Relaxed structures from a DFT study of interstitial Ag in WO3 (P21/c)

They can include metastable forms and reference structures, such as a clean host or a free molecule. Learned potentials proposed many of the starting structures, and made any amorphous part.

A periodic cell (AgO48W16, charge +2, net moment 1 μB), relaxed in HSE06 with forces of up to 0.14 eV/Å left:
65
Lattice="0 -10.3897 0 10.5708 0 0.0118 5.0934 -5.1948 7.7434" pbc="T T T"
O 3.937 -6.755 0.02
O 3.982 -1.669 0.017
O 9.256 -6.802 0.053
O 9.229 -1.537 0.069
O 2.476 -10.488 1.664
O 5.065 -10.218 1.681
W 6.597 -9.203 1.696
W 11.651 -9.029 1.731
O 7.704 -5.311 1.748
O 10.347 -5.051 1.724
O 5.042 -5.02 1.726
W 1.259 -4.024 1.657
W 6.391 -3.836 1.667
O 7.764 -10.556 1.805
O 10.333 -10.236 1.796
O 2.474 -5.343 1.771
O 2.742 -7.955 2.103
O 5.421 -7.624 2.084
O 8.024 -2.787 2.138
O 5.399 -2.376 2.14
O 10.726 -2.44 2.116
W 9.222 -11.848 2.222
W 3.764 -11.689 2.21
O 8.017 -7.944 2.187
O 10.664 -7.591 2.196
W 3.94 -6.597 2.221
W 9.032 -6.443 2.218
O 2.718 -2.747 2.184
O 11.844 -9.404 3.848
O 6.428 -9.342 3.842
O 6.486 -4.188 3.831
O 11.732 -4.162 3.848
O 9.184 -11.525 3.948
O 3.821 -11.365 3.914
O 3.906 -6.276 3.93
O 9.086 -6.166 3.939
O 4.88 -13.207 5.549
W 6.401 -8.99 5.548
W 6.402 -3.832 5.523
W 11.742 -3.804 5.547
O 7.585 -12.872 5.641
O 12.872 -12.812 5.59
W 11.857 -9.089 5.557
O 10.21 -8.065 5.556
O 7.561 -7.596 5.581
O 12.881 -7.63 5.606
O 10.183 -13.234 5.708
O 4.882 -8.015 5.66
O 7.918 -10.23 5.949
W 9.117 -11.562 6.034
O 5.32 -10.606 6.029
O 10.609 -10.583 6.017
W 9.212 -6.63 6.037
O 5.31 -5.391 6.018
O 10.542 -5.404 6.048
O 13.176 -5.065 5.993
W 14.446 -11.664 6.098
O 13.223 -10.249 6.065
W 14.39 -6.41 6.103
O 7.887 -5.059 6.145
Ag 8.883 -14.372 7.625
O 11.738 -14.072 7.719
O 6.285 -13.98 7.723
O 6.431 -8.874 7.691
O 11.62 -8.791 7.691

A periodic cell (AgO48W16, charge -1), relaxed in HSE06 with forces of up to 0.20 eV/Å left:
65
Lattice="0 -10.3897 0 10.5708 0 0.0118 5.0934 -5.1948 7.7434" pbc="T T T"
O 4.012 -6.769 0.034
O 9.226 -6.773 0.03
O 3.951 -1.586 0.054
O 9.282 -1.577 0.064
O 7.75 -10.502 1.722
O 5.103 -10.253 1.73
W 1.27 -9.129 1.713
W 6.549 -9.04 1.673
O 2.474 -5.312 1.721
O 7.76 -5.323 1.742
O 10.392 -5.062 1.742
W 6.555 -3.904 1.667
W 1.258 -3.805 1.706
O 2.473 -10.529 1.759
O 10.382 -10.268 1.778
O 5.099 -5.066 1.755
O 2.712 -7.918 2.131
O 10.646 -7.665 2.121
O 7.985 -2.725 2.135
O 5.372 -2.473 2.123
W 3.95 -11.67 2.199
W 9.136 -11.662 2.205
O 7.994 -7.911 2.153
O 5.362 -7.655 2.15
W 3.901 -6.474 2.215
W 9.197 -6.474 2.214
O 2.714 -2.718 2.17
O 10.635 -2.456 2.172
O 6.494 -9.389 3.824
O 11.783 -9.347 3.835
O 6.503 -4.178 3.82
O 11.779 -4.223 3.841
O 3.911 -11.398 3.917
O 9.113 -11.396 3.923
O 3.859 -6.196 3.924
O 9.174 -6.203 3.926
W 6.458 -9.106 5.534
W 6.47 -3.921 5.533
O 5.009 -13.123 5.624
O 10.295 -13.122 5.592
O 7.66 -12.868 5.635
O 12.936 -12.874 5.583
W 11.757 -9.076 5.555
O 5.007 -7.924 5.602
O 10.29 -7.92 5.629
O 7.661 -7.674 5.592
O 12.951 -7.659 5.625
W 11.737 -3.962 5.558
W 9.148 -11.706 6.05
W 14.327 -11.731 6.042
O 5.261 -10.516 6.008
O 10.563 -10.518 5.983
O 7.892 -10.269 6.025
O 13.177 -10.268 5.993
O 5.274 -5.33 5.992
O 10.546 -5.333 6.026
O 7.892 -5.082 6.002
O 13.184 -5.074 6.037
W 9.079 -6.525 6.08
W 14.404 -6.507 6.091
O 6.393 -14.052 7.717
O 11.674 -13.977 7.7
Ag 6.423 -11.666 7.743
O 6.393 -8.767 7.723
O 11.68 -8.834 7.694

A periodic cell (AgO48W16, charge +2, net moment 1 μB), relaxed in DD-RSH-CAM with forces of up to 0.19 eV/Å left:
65
Lattice="0 -10.3897 0 10.5708 0 0.0118 5.0934 -5.1948 7.7434" pbc="T T T"
O 3.94 -6.652 0.005
O 3.997 -1.593 0.013
O 9.229 -1.455 0.047
O 9.255 -6.711 0.051
O 2.512 -10.445 1.74
W 6.594 -9.21 1.702
W 11.657 -9.042 1.71
W 1.266 -4.026 1.668
W 6.393 -3.847 1.663
O 5.129 -10.27 1.771
O 10.386 -10.279 1.837
O 2.519 -5.29 1.831
O 7.758 -5.251 1.821
O 5.093 -5.068 1.763
O 10.398 -5.092 1.793
O 7.814 -10.495 1.869
O 2.695 -7.899 2.049
O 5.376 -7.666 2.04
O 7.974 -7.889 2.118
O 10.622 -7.635 2.132
O 2.678 -2.7 2.123
O 7.979 -2.723 2.078
O 10.675 -2.48 2.057
O 5.354 -2.424 2.082
W 9.216 -11.843 2.219
W 3.766 -11.686 2.21
W 3.934 -6.602 2.213
W 9.041 -6.447 2.225
O 11.837 -9.322 3.85
O 6.447 -4.095 3.827
O 9.187 -11.6 3.938
O 3.823 -11.438 3.913
O 6.437 -9.254 3.864
O 3.91 -6.348 3.917
O 9.099 -6.268 3.944
O 11.737 -4.08 3.859
W 6.351 -3.807 5.514
O 4.884 -13.169 5.584
W 11.857 -9.093 5.553
W 6.408 -8.992 5.564
O 10.24 -8.06 5.614
W 11.745 -3.795 5.555
O 10.243 -13.178 5.737
O 7.635 -12.969 5.7
O 12.909 -12.849 5.655
O 4.924 -7.984 5.712
O 12.915 -7.672 5.662
O 7.593 -7.62 5.661
O 7.872 -10.292 5.883
O 13.145 -5.109 5.932
W 9.119 -11.569 6.03
O 5.277 -10.571 5.982
O 10.571 -10.553 5.954
O 13.181 -10.288 6.009
W 9.23 -6.652 6.041
O 5.297 -5.372 5.96
O 10.465 -5.357 5.981
W 14.431 -11.642 6.1
W 14.384 -6.411 6.089
O 7.807 -5.133 6.055
Ag 8.957 -14.328 7.695
O 11.736 -14.16 7.725
O 6.267 -14.055 7.715
O 6.429 -8.958 7.702
O 11.626 -8.868 7.692

A periodic cell (AgO48W16, charge -1), relaxed in DD-RSH-CAM with forces of up to 0.25 eV/Å left:
65
Lattice="0 -10.3897 0 10.5708 0 0.0118 5.0934 -5.1948 7.7434" pbc="T T T"
O 3.993 -6.689 0.026
O 9.233 -6.695 0.024
O 3.956 -1.513 0.049
O 9.271 -1.502 0.058
W 1.273 -9.146 1.715
W 6.549 -9.067 1.674
W 6.559 -3.92 1.669
W 1.261 -3.834 1.707
O 2.521 -10.477 1.811
O 7.796 -10.455 1.781
O 5.15 -10.296 1.777
O 10.432 -10.31 1.823
O 2.517 -5.262 1.782
O 7.808 -5.273 1.789
O 5.15 -5.108 1.795
O 10.442 -5.107 1.787
O 2.666 -7.863 2.073
O 7.949 -7.861 2.096
O 5.313 -7.697 2.099
O 10.602 -7.703 2.071
O 2.672 -2.665 2.109
O 7.944 -2.678 2.085
O 5.329 -2.516 2.084
O 10.596 -2.503 2.117
W 3.959 -11.693 2.2
W 9.155 -11.682 2.204
W 3.913 -6.487 2.215
W 9.204 -6.495 2.215
O 6.489 -9.309 3.827
O 11.784 -9.278 3.838
O 6.502 -4.111 3.831
O 11.777 -4.139 3.849
O 3.906 -11.474 3.912
O 9.124 -11.472 3.916
O 3.868 -6.271 3.92
O 9.165 -6.278 3.92
W 6.442 -9.086 5.531
W 6.458 -3.907 5.537
O 10.34 -13.075 5.643
O 12.984 -12.919 5.645
W 11.744 -9.059 5.554
W 11.724 -3.935 5.558
O 5.058 -13.078 5.675
O 7.705 -12.921 5.689
O 5.05 -7.881 5.651
O 10.332 -7.879 5.668
O 7.701 -7.728 5.652
O 12.991 -7.708 5.673
O 10.512 -10.473 5.94
O 13.13 -10.313 5.941
W 9.141 -11.685 6.045
W 14.332 -11.704 6.041
O 5.219 -10.479 5.965
O 7.844 -10.325 5.967
O 5.223 -5.286 5.953
O 10.496 -5.289 5.976
O 7.844 -5.135 5.955
O 13.138 -5.121 5.983
W 9.082 -6.503 6.08
W 14.396 -6.485 6.089
O 6.399 -14.116 7.727
O 11.677 -14.057 7.706
Ag 6.423 -11.671 7.742
O 6.397 -8.86 7.728
O 11.685 -8.902 7.699

A periodic cell (AgO48W16, charge +2, atomic moments summing to 0.9 μB), relaxed in r2SCAN with forces of up to 0.15 eV/Å left:
65
Lattice="0 -10.3897 0 10.5708 0 0.0118 5.0934 -5.1948 7.7434" pbc="T T T"
O 3.929 -6.822 0.058
O 9.257 -6.819 0.055
O 3.974 -1.581 0.066
O 9.245 -1.589 0.089
O 2.337 -10.596 1.64
W 6.528 -9.179 1.64
W 1.278 -9.138 1.637
O 7.655 -10.587 1.709
O 4.984 -10.142 1.68
O 2.351 -5.413 1.687
O 7.66 -5.387 1.668
O 10.254 -4.966 1.707
O 4.986 -4.917 1.748
W 1.203 -3.989 1.679
W 6.675 -3.886 1.692
O 10.25 -10.131 1.753
O 2.793 -8.05 2.147
W 4.006 -6.393 2.128
W 3.909 -11.797 2.165
W 9.272 -11.666 2.233
O 8.04 -7.987 2.196
O 5.421 -7.555 2.155
O 10.734 -7.554 2.201
W 9.198 -6.595 2.232
O 2.768 -2.803 2.21
O 8.079 -2.776 2.162
O 5.435 -2.364 2.219
O 10.729 -2.354 2.222
O 6.507 -4.227 3.812
O 11.776 -4.22 3.833
O 3.835 -11.195 3.862
O 6.488 -9.376 3.853
O 11.768 -9.422 3.862
Ag 3.764 -8.792 3.911
O 3.83 -6.233 3.894
O 9.128 -6.164 3.936
O 9.113 -11.358 3.953
O 4.886 -13.201 5.486
O 12.885 -12.77 5.521
W 6.303 -3.936 5.53
W 11.749 -3.778 5.534
O 10.192 -13.198 5.573
O 7.538 -12.798 5.618
W 11.56 -9.139 5.598
W 6.547 -9.029 5.584
O 4.873 -8.091 5.617
O 10.163 -8 5.577
O 7.572 -7.559 5.591
O 12.861 -7.62 5.611
O 10.596 -10.629 6.044
O 5.323 -5.456 5.975
W 8.978 -11.756 6.062
W 14.411 -11.581 6.104
O 5.368 -10.615 6.051
O 7.979 -10.185 6.075
O 13.243 -10.19 6.076
W 14.262 -6.477 6.115
W 9.124 -6.343 6.092
O 10.647 -5.382 6.058
O 7.952 -4.971 6.066
O 13.246 -4.991 6.076
O 6.316 -13.964 7.668
O 11.695 -13.955 7.681
O 6.384 -8.764 7.716
O 11.655 -8.751 7.714
